Crystal	Space group	System	Theory	Result	experiment
Mo₃Cr	Fm3̄m	-	DFT-r2SCAN	calculated density 9.56 g/cm^3; energy above the lowest-energy combination of other phases 116 meV/atom; cohesive energy Ec 4.98 eV/atom; DOS at EF 0.48 per eV per atom	-
ordered Hg₀.₂₅Cd₀.₇₅Te	P4̄3m	bands: hse06, direction: fastest, kelvin: 300, field: 100, length: 50	ensemble Monte Carlo (on r²SCAN's valleys corrected by HSE06)	maximum of the electron velocity–field curve 1.42 10⁷ cm/s; electron velocity roll-off from the peak field Ep to 2E_p 23 %; electron ⟨v⟩ over the first 50 nm travelled at F = 100 kV/cm 4.75 10⁷ cm/s	-
GeSi₂O₆	C2/c	-	DFT-r2SCAN	lattice thermal conductivity along the a axis at 300 K from the Boltzmann transport equation with r2SCAN 4.73 W/(m·K); κph(300 K) parallel to b from the Peierls–Boltzmann equation at the r²SCAN level 2.93 W/(m·K); lattice contribution to the c-axis thermal conductivity at 300 K from Boltzmann transport theory at the r2SCAN level 4.55 W/(m·K); thermal-conductivity-weighted median phonon mean free path at 300 K from r2SCAN BTE calculations 6.1 nm; isotropic average of the lattice thermal conductivity tensor at 300 K without isotopic disorder (phonon Boltzmann equation, r2SCAN meta-GGA) 4.02 W/(m·K); four-phonon scattering fraction for heat-carrying modes at 300 K from the Boltzmann transport equation with r2SCAN 29.8 %	-
dolomite-type MgSn(BO₃)₂	-	-	HSE06+D3	formation energy per atom -2.45 eV/atom	-
Rb₂LiAlF₆	Fm3̄m	-	DFT-r2SCAN	formation energy per atom -3.45 eV/atom	-
InTe	Fm-3m	-	r²SCAN+rVV10, from the Fermi surface	⟨ωp⟩ 6.77 eV	-
fluorite-type radium fluoride	-	-	DFT-r2SCAN	bulk elastic modulus 55 GPa	-
Heusler Ni₂NbGa	-	pH: 7	a Pourbaix diagram (r²SCAN, with tabulated energies of ions and oxides)	Gibbs free energy relative to the stable Pourbaix phases at 1.23 V and pH 7 4.47 eV/atom; fraction of atoms, not counting oxygen and hydrogen, that pass into solution or the gas phase at pH 7 and a potential of 1.23 V 25 %; Pilling–Bedworth ratio for the O-containing solids formed at pH 7 and 1.23 V 1.6	-
A15 Mo₃Ge	-	-	linear response in r²SCAN	electron-phonon coupling constant λ 0.47	electron–phonon coupling constant 0.46 (A15, by McMillan's formula, disordered sample, residual resistivity about 45 uohm cm, mu*=0.1)
Ag₂ZnSiSe₃S	Cm	-	DFT-HSE06	calculated minimum direct band gap 1.63 eV; calculated density 5.10 g/cm^3; energy above the lowest-energy combination of other phases 47 meV/atom	-
Mn₂Au₅ (001) surface	C2/m	-	DFT-r2SCAN	surface energy γ 1.32 J m⁻²	-
ilmenite-type ZnTiO3	R-3	temperature: 300	Boltzmann equation in PBEsol	average phonon thermal conductivity at 300 K from Boltzmann transport with the PBEsol functional 5.56 W/(m·K); lowest directional κL at 300 K from the PBEsol phonon Boltzmann transport equation 4.86 W/(m·K); PBEsol-BTE phonon thermal conductivity anisotropy factor (maximum/minimum) at T = 300 K 1.22; average fractional linewidth Γ/ω at T = 300 K from the phonon BTE with PBEsol force constants 3.53 %; κC/(κP + κC) at T = 300 K (PBEsol phonon BTE) 10.05 %	-